Calculated properties

Task: estimate the MS2 result for cobaltous chloride (CoCl2) (P-3m1).
Answer: calculated band gap 1.71 eV
When CoCl2 (R-3m) is measured, the optical gap is 3.35 eV (single crystal, charge-transfer absorption edge).

Task: estimate the r²SCAN result for CoTaSc (P4/nbm) (on the lattice of TaNbCo).
Answer: average DOS within approximately ±0.4 eV of the Fermi level 1.060 states/eV per atom

Q: What does PBEsol give for Cr2TiTe2Se2 (Cm) (-1.5% uniaxial strain along [100])?
A: The magnetic moment is 0.91 μ_B/atom.

Task: estimate the r²SCAN result for Zn3Au2Sc2 (C2/m).
Answer: formation enthalpy -0.58 eV/atom

Task: estimate the SevenNet-l3i5 (machine-learned potential) result for Bi2CdK2Rb2 (R-3m) (remark: without LO-TO splitting).
Answer: maximum zone-center phonon frequency (no LO-TO splitting) 159 1/cm

Q: What does HSE12s give for Li10SiP2S12 (P42mc)?
A: The calculated Eg (direct) is 3.658 eV and the hole eff. mass (directional harmonic avg.) is 2.631 m_0.

Task: estimate the rVV10 result for TaSnS2Se2 (P-3m1).
Answer: lattice parameter along the a axis 3.647 Å, lattice parameter c 12.08 Å, mass density 6.229 g/cm³ and nearest-neighbor distance averaged over all atoms 2.627 Å

Q: What does PBEsol give for InVO4 (I41/a) (+1.5% shear strain between [100] and [001])?
A: The conduction-band effective mass is 1.11 m_0.

Q: What does LDA give for PdCaPO6 (P312)?
A: The calculated band gap is 0.00 eV.

Q: What does r²SCAN give for SnGe4Te5 (C2/m)?
A: The formation enthalpy is -0.05 eV/atom.

Task: estimate the bond-order (force field) result for Zn5Cd2Te7 (R3m) (+1% biaxial strain in the (0001) plane).
Answer: V/N 29.5 Å³/atom

Task: estimate the HSE06 result for Cu3Au-type SnPt3.
Answer: V/N 16.2 Å³/atom
Measurements on it find a volume of 16.00 Å³/atom (diffraction).

Q: What does SOGGA give for SnCr3 (Pm-3n)?
A: The lowest zone-center optical phonon frequency (negative if imaginary) is 97.45 1/cm.

Task: estimate the r²SCAN result for thallium gallium ditelluride (TlGaTe2) (I4/mcm).
Answer: elastic stiffness constant C33 67.50 GPa, elastic stiffness constant C44 14.89 GPa, Poisson's ratio (Hill) 0.261, aggregate compressional wave velocity VP 2.534 km s⁻¹, transverse elastic wave velocity in the polycrystal 1.441 km s⁻¹ and Debye temperature derived from elastic moduli 150.6 K
In experiments on it, the Debye temperature is 155 K (TlSe type).

Q: What does PBEsol give for CsYHgSe3 (Cmcm) (+0.75% uniaxial strain along [010])?
A: The calculated band gap is 1.35 eV.
As measured, unstrained CsYHgSe3 (Cmcm) has a band gap of 2.54 eV (single crystal, (001) face, single-crystal optical absorption).

Task: estimate the MACE-MPA-0 (machine-learned potential) result for calcium thioaluminate (CaAl2S4) (I422).
Answer: elastic stiffness constant C44 25.65 GPa and Poisson's ratio (Hill) 0.313

Task: estimate the PBEsol result for MoW4Nb3 (P4/mmm).
Answer: V/N 16.2 Å³/atom

Q: What does r2SCAN+rVV10 give for C18H14O2Se2 (P-1)?
A: The formation enthalpy is -0.03 eV/atom.

Q: What does PET-OMAD-S+D3(BJ) (machine-learned potential) give for C6H10S2 (P21/c) (-1.5% biaxial strain in the (001) plane)?
A: The strain-induced change in total energy is 0.250 meV per atom and the direction-averaged in-plane stress σip (positive for tension) is -0.280 GPa.

Q: What does rev-vdW-DF2 give for Pt2ZrVS8 (P3m1) (at 1 GPa)?
A: The average DOS within approximately ±0.4 eV of the Fermi level is 0.313 states/eV per atom, the near-EF spin polarization is 58.30 % and the maximum spin magnetic moment on a single atom is 1.213 Bohr magnetons.

Q: What does PBEsol give for Ni2Pd2Sn3 (Amm2) (remark: without LO-TO splitting)?
A: The maximum zone-center phonon frequency (no LO-TO splitting) is 227 1/cm.

Q: What does PBEsol give for GaAlSSe2 (P43)?
A: The hole eff. mass (directional harmonic avg.) is 0.442 m_0 and the total-energy difference E − E(ordered Pmm2) is 1.784 meV per atom.

Task: estimate the HSE06+D3 result for C6H18BGaO (P21/c) (at 2 GPa).
Answer: V/N 7.5 Å³/atom
As measured, C6H18BGaO (P21/c) at ambient pressure has a volume of 9.26 Å³/atom (190 K, diffraction).

Task: estimate the PET-OMAD-S (machine-learned potential) result for TiZrV2Si4 (Pm).
Answer: lowest zone-center optical phonon frequency (negative if imaginary) 160.1 1/cm